{"formula": "TiO2", "sg": "Fd-3m", "case": "Yb substituting for Ti, 12.5% Yb", "xc": "DFT (PBE)", "lattice constant a [Å]": 8.544, "mean distance from the doped site to its 4 nearest neighbours [Å]": 2.067, "change in volume per atom [%]": 5.443}
{"formula": "SrHfO3", "sg": "Cmcm", "case": "N substituting for O (site 3 of 3), 8.33% N", "xc": "r2SCAN meta-GGA", "lattice constant a [Å]": 8.080, "lattice constant b [Å]": 8.301, "lattice constant c [Å]": 8.190, "mean distance from the doped site to its 2 nearest neighbours [Å]": 2.156, "change in volume per atom [%]": 1.053}
{"formula": "ordered InP0.5As0.5", "sg": "I-42d, tetragonal", "xc": "DFT (PBEsol)", "lattice constant a [Å]": 5.973, "lattice constant c [Å]": 11.94, "density [g/cm³]": 5.234, "mean distance to the nearest neighbour [Å]": 2.567, "shortest distance between two atoms [Å]": 2.548}
{"formula": "Ga1 Sb3 Se4 Te2", "case": "nanosheet", "xc": "DFT (PBE)", "lattice constant a [Å]": 4.127, "lattice constant b [Å]": 6.709, "height between the outermost atoms [Å]": 8.048}
{"formula": "MoSeS", "sg": "P-3m1", "case": "Bi substituting for Mo (next to 6 Se), 8.33% Bi", "xc": "PBE+D3(BJ)", "lattice constant a [Å]": 3.251, "lattice constant c [Å]": 24.85, "mean distance from the doped site to its 6 nearest neighbours [Å]": 2.794, "change in volume per atom [%]": 2.877}
{"formula": "PbSb2Te4", "sg": "R-3m", "xc": "rev-vdW-DF2", "lattice constant a [Å]": 4.393, "lattice constant c [Å]": 41.74, "density [g/cm³]": 6.861, "mean distance to the nearest neighbour [Å]": 3.109, "mean spacing of the layers [Å]": 13.91, "measured": "a = 4.35, c = 41.712 Å (X-ray diffraction)"}
{"formula": "B2 CoTi", "sg": "Pm-3m", "case": "Zn substituting for Ti, 1 in 16", "xc": "DFT (PBE)", "lattice constant a [Å]": 2.974, "mean distance from the doped site to its 8 nearest neighbours [Å]": 2.618, "change in volume per atom [%]": -0.808}
{"formula": "Mo3VS8", "sg": "Pmm2", "xc": "PBE+D3(BJ)", "lattice constant a [Å]": 3.148, "lattice constant b [Å]": 11.85, "lattice constant c [Å]": 5.458}
{"formula": "lithium manganese dioxide", "sg": "P2/c, monoclinic", "case": "tin substitutional on manganese, 1-in-8 replacement", "xc": "DFT (PBEsol)", "lattice constant a [Å]": 2.847, "lattice constant b [Å]": 5.798, "lattice constant c [Å]": 5.314, "mean distance from the doped site to its 4 nearest neighbours [Å]": 2.035, "change in volume per atom [%]": 3.073}
{"formula": "cristobalite-like boron orthophosphate", "case": "silicon substitutional on phosphorus, 1-in-5 replacement", "xc": "r2SCAN meta-GGA", "lattice constant a [Å]": 4.381, "lattice constant c [Å]": 6.759, "mean distance from the doped site to its 4 nearest neighbours [Å]": 1.613, "change in volume per atom [%]": 2.704}
{"formula": "O8 Si1 Ti1 Zr2", "sg": "I-4m2, tetragonal", "xc": "DFT (PBE)", "lattice constant a [Å]": 6.769, "lattice constant c [Å]": 6.225}
{"formula": "Pd4 Se1", "sg": "P-421c, tetragonal", "xc": "DFT (PBEsol)", "lattice constant a [Å]": 5.224, "lattice constant c [Å]": 5.639, "density [g/cm³]": 10.89, "mean distance to the nearest neighbour [Å]": 2.455, "shortest distance between two atoms [Å]": 2.455, "measured": "a = 5.234, c = 5.647 Å (tetragonal), density = 10.74 g/cm³ (pycnometry)"}
{"formula": "S5 Se1 Zn6", "sg": "P3m1, trigonal", "xc": "DFT (PBE)", "lattice constant a [Å]": 3.877, "lattice constant c [Å]": 19.03}
{"formula": "calcite-type scandium orthoborate", "case": "tin substitutional on scandium, Sn doping level: 12.5%", "xc": "DFT (PBEsol)", "lattice constant a [Å]": 4.789, "lattice constant c [Å]": 15.36, "mean distance from the doped site to its 6 nearest neighbours [Å]": 2.225, "change in volume per atom [%]": 1.920}
{"formula": "Al1 As1 Ga1 P1", "sg": "Pm, monoclinic", "case": "silicon substitutional on phosphorus (site 3 of 4), 1-in-12 replacement", "xc": "DFT (PBEsol)", "lattice constant a [Å]": 6.462, "lattice constant b [Å]": 11.79, "lattice constant c [Å]": 6.789, "mean distance from the doped site to its 4 nearest neighbours [Å]": 2.387, "change in volume per atom [%]": 0.393}
{"formula": "Hf1 S5 Se1 Sn2", "sg": "P3m1, trigonal", "case": "antimony substitutional on selenium, 1-in-4 replacement", "xc": "PBE+D3(BJ)", "lattice constant a [Å]": 3.656, "lattice constant c [Å]": 17.82, "mean distance from the doped site to its 3 nearest neighbours [Å]": 2.969, "change in volume per atom [%]": 0.620}
{"formula": "Ba2TiRuO6", "sg": "P4/mmm", "case": "H substituting for O (next to 1 Ru and 1 Ti), 16.7% H", "xc": "DFT (PBEsol)", "lattice constant a [Å]": 3.973}
{"formula": "Pt2Si", "sg": "I4/mmm", "xc": "DFT (PBEsol)", "lattice constant a [Å]": 3.929, "lattice constant c [Å]": 5.945, "measured": "a = 3.93, c = 5.91 Å (tetragonal)"}
{"formula": "As1 C23 Si12 Ti12", "sg": "P3m1, trigonal", "xc": "DFT (PBEsol)", "lattice constant a [Å]": 6.385, "lattice constant c [Å]": 16.12}
{"formula": "ordered PbS0.5Se0.5", "sg": "Pmm2, orthorhombic", "xc": "r2SCAN meta-GGA", "lattice constant a [Å]": 4.300, "lattice constant b [Å]": 6.072, "lattice constant c [Å]": 4.342, "density [g/cm³]": 7.697, "mean distance to the nearest neighbour [Å]": 2.956, "mean distance from Se to its 6 nearest neighbours [Å]": 3.051}
{"formula": "Mo3 S7 Se1 V1", "sg": "Cm, monoclinic", "xc": "PBE+D3(BJ)", "lattice constant a [Å]": 24.59, "lattice constant b [Å]": 3.164, "lattice constant c [Å]": 5.481}
{"formula": "Al1 Ga2 N2 P1", "sg": "P3m1, trigonal", "case": "germanium substitutional on gallium (next to 4 N), Ge doping level: 6.25%", "xc": "DFT (PBE)", "lattice constant a [Å]": 3.415, "lattice constant c [Å]": 16.87, "mean distance from the doped site to its 4 nearest neighbours [Å]": 2.006, "change in volume per atom [%]": 0.793}
{"formula": "Hf1 N1 Ti1", "sg": "Pmn21, orthorhombic", "xc": "DFT (PBE)", "lattice constant a [Å]": 3.151, "lattice constant b [Å]": 5.213, "lattice constant c [Å]": 5.116, "density [g/cm³]": 9.501, "mean distance to the nearest neighbour [Å]": 2.145, "shortest distance between two atoms [Å]": 2.104}
{"formula": "ordered Si0.75Ge0.25", "sg": "P-4m2, tetragonal", "case": "gallium substitutional on silicon (next to 4 Si), 1-in-24 replacement", "xc": "r2SCAN meta-GGA", "lattice constant a [Å]": 3.889, "lattice constant c [Å]": 5.494, "mean distance from the doped site to its 4 nearest neighbours [Å]": 2.390, "change in volume per atom [%]": 0.445}